{"compound": "In2ZrCl6", "space_group": "No. 225", "method": "r2SCAN+rVV10", "cell volume per atom [Å^3/atom]": 27.1}
{"compound": "Cs4AgBi", "space_group": "No. 141", "method": "DFT-PBE", "cell volume per atom [Å^3/atom]": 65.5}
{"compound": "EuMoO3N", "space_group": "No. 9", "method": "DFT-r2SCAN", "cell volume per atom [Å^3/atom]": 13.1}
{"compound": "LiNiMn3F12", "space_group": "Fdd2", "method": "r2SCAN+U", "cell volume per atom [Å^3/atom]": 11.9}
{"compound": "NaFeO3", "space_group": "No. 148", "method": "r2SCAN+U", "cell volume per atom [Å^3/atom]": 11.1}
{"compound": "LaMg2TaO6", "space_group": "P21", "method": "DFT-r2SCAN", "cell volume per atom [Å^3/atom]": 11.8}
{"compound": "Hf4Os5Sn", "space_group": "No. 166", "system": "no spin", "method": "DFT-r2SCAN", "cell volume per atom [Å^3/atom]": 17.0}
{"compound": "stannite Cu2ZnSiTe4", "space_group": "I-42m", "method": "HSEsol", "cell volume per atom [Å^3/atom]": 26.0}
{"compound": "LuAuGe", "space_group": "No. 186", "measured": "volume = 19.68 Å³/atom (diffraction)", "method": "DFT-PBE", "cell volume per atom [Å^3/atom]": 20.4}
{"compound": "C4H8S2Br2", "space_group": "C2", "method": "r2SCAN+D4", "cell volume per atom [Å^3/atom]": 13.5}
{"compound": "RbI2Br", "space_group": "Pnma", "method": "r2SCAN+rVV10", "cell volume per atom [Å^3/atom]": 39.1}
{"compound": "BaTiF6", "space_group": "No. 225", "method": "DFT-HSE06", "cell volume per atom [Å^3/atom]": 22.2}
{"compound": "Lu2Hf3O9", "space_group": "P1", "method": "DFT-PBE", "cell volume per atom [Å^3/atom]": 12.3}
{"compound": "Sb3AsTe3", "space_group": "R3m", "method": "r2SCAN+rVV10", "cell volume per atom [Å^3/atom]": 30.3}
{"compound": "TlAuSe3", "space_group": "No. 15", "method": "vdW-DF3-opt2", "cell volume per atom [Å^3/atom]": 26.9}
{"compound": "laitakarite (Bi4Se3)", "measured": "volume = 30.08 Å³/atom (diffraction)", "method": "r2SCAN+rVV10", "cell volume per atom [Å^3/atom]": 30.6}